Crystal	Space group	System	Theory	Result	experiment
SrLi2GeS2Se2	C2	under biaxial strain of -2% in the (001) plane	r2SCAN meta-GGA	lattice constant a 10.17 Å; lattice constant b 6.594 Å; lattice constant c 6.738 Å; density 3.720 g/cm³; mean distance to the nearest neighbour 2.407 Å; shortest distance from Sr to its first shell of neighbours 3.124 Å	-
NiAl3 (nickel trialuminide)	C2/m	-	r2SCAN meta-GGA	lattice constant a 8.890 Å; lattice constant b 2.771 Å; lattice constant c 4.604 Å; density 4.186 g/cm³; mean distance to the nearest neighbour 2.567 Å; β of the conventional cell 102.3 °	NiAl3 (ε, Pnma): density = 3.95 g/cm³
Cu2CdSnS2Se2	C2	-	r2SCAN meta-GGA	lattice constant a 12.51 Å; lattice constant b 5.706 Å; lattice constant c 5.722 Å; density 5.282 g/cm³; mean distance to the nearest neighbour 2.381 Å; β of the conventional cell 116.7 °	-
RuSn2	I4/mcm	-	r2SCAN meta-GGA	lattice constant a 6.382 Å; lattice constant c 5.767 Å; density 9.571 g/cm³; mean distance to the nearest neighbour 2.789 Å; mean distance from Ru to its 10 nearest neighbours 2.808 Å	a = 6.389, c = 5.693 Å (diffraction)